a calculation of effective masses (r²SCAN on HSE06's structure, without spin-orbit coupling) predicts that RbTlH2S2 (space group I4/m) has an effective hole mass m_h* along the direction of smallest mass of 1.22 m0, a largest principal effective mass of holes of 1.46 m0, a vertical energy spacing from the valence band edge to the next band below of 0.15 eV, a smallest vertical gap to the next band up among states near the conduction band edge of 0.81 eV and a minimum splitting between the top two valence bands near the VBM of 0.02 eV.
a calculation of effective masses (r²SCAN on HSE06+D3's structure, without spin-orbit coupling) gives ZnIn2Se4 (space group P63mc) an effective hole mass m_h* along the direction of smallest mass of 0.51 m0, a vertical energy spacing from the valence band edge to the next band below of 0.00 eV, a smallest vertical gap to the next band up among states near the conduction band edge of 0.63 eV and a minimum splitting between the top two valence bands near the VBM of 0.00 eV.
a calculation of effective masses (r²SCAN on HSE06+D3's structure, without spin-orbit coupling) predicts that Se1 Sn1 (space group Pnma, orthorhombic) has an effective hole mass m_h* along the direction of smallest mass of 0.09 m0, a largest principal effective mass of holes of 0.79 m0, a vertical energy spacing from the valence band edge to the next band below of 0.46 eV, a smallest vertical gap to the next band up among states near the conduction band edge of 0.85 eV and a minimum splitting between the top two valence bands near the VBM of 0.11 eV. In experiments on Se1 Sn1 (Pnma), the hole mass is 0.2 m_e (orthorhombic Pnma (layered, black-phosphorus-like), Shubnikov-de Haas oscillations).
a calculation of effective masses (r²SCAN on HSE06's structure, without spin-orbit coupling) predicts that As1 O3 Tl1 (space group P-31m, trigonal) has an effective hole mass m_h* along the direction of smallest mass of 0.90 m0, a largest principal effective mass of holes of 1.56 m0, a vertical energy spacing from the valence band edge to the next band below of 0.96 eV, a smallest vertical gap to the next band up among states near the conduction band edge of 1.93 eV and a minimum splitting between the top two valence bands near the VBM of 0.71 eV.